HSE predicts that trigonal ordered Sn$_{0.5}$Ge$_{1.5}$C [P3m1] (external pressure of 5 GPa) (remark: without LO-TO splitting) has a highest-frequency Γ mode without LO–TO splitting of 706 1/cm. MACE-MPA-0 (machine-learned potential) predicts that trigonal Mg$_{2}$Hf$_{4}$CN [P$\bar{3}$m1] (remark: without LO-TO splitting) has a highest-frequency Γ mode without LO–TO splitting of 450 1/cm. GGA-PBEsol predicts that rhombohedral BaCdS$_{2}$ [R$\bar{3}$m] (remark: without LO-TO splitting) has a highest-frequency Γ mode without LO–TO splitting of 392 1/cm. PET-OMat-S+D3(BJ) (machine-learned potential) predicts that Hg3ZnS2Te2 [Pmm2] (remark: without LO-TO splitting) has a highest-frequency Γ mode without LO–TO splitting of 250 1/cm. PET-MAD-S 1.6 (machine-learned potential) gives B20 RuGe (remark: without LO-TO splitting) a highest-frequency Γ mode without LO–TO splitting of 289 1/cm. rVV10 gives trigonal InGaSTe [P$\bar{3}$m1] (-0.5% biaxial strain parallel to (0001)) (remark: without LO-TO splitting) a highest-frequency Γ mode without LO–TO splitting of 251 1/cm. GGA-PBEsol gives tetragonal Pt$_{8}$NiPd [P4/m] (+0.8% biaxial strain parallel to (001)) (remark: without LO-TO splitting) a highest-frequency Γ mode without LO–TO splitting of 205 1/cm. PET-OMAD-S (machine-learned potential) predicts that trigonal Al$_{2}$Tl$_{2}$SSe$_{3}$ [P3m1] (remark: without LO-TO splitting) has a highest-frequency Γ mode without LO–TO splitting of 385 1/cm. r²SCAN gives orthorhombic Mo$_{2}$IrNi [Pmmm] (remark: without LO-TO splitting) a highest-frequency Γ mode without LO–TO splitting of 250 1/cm. BLYP gives trigonal AgTlGeBr$_{6}$ [P312] (remark: without LO-TO splitting) a highest-frequency Γ mode without LO–TO splitting of 169 1/cm. In the lab, unstrained AgInTe2 (I-42d) shows a highest zone-centre phonon of 168 cm⁻¹ (far-infrared reflectivity). GAM gives tetragonal AgInTe$_{2}$ [I$\bar{4}$2m] (+1% biaxial strain parallel to (110)) (remark: without LO-TO splitting) a highest-frequency Γ mode without LO–TO splitting of 178 1/cm. GGA-PBEsol predicts that spinel CdIn2O4 [Fd-3m] (remark: without LO-TO splitting) has a highest-frequency Γ mode without LO–TO splitting of 581 1/cm.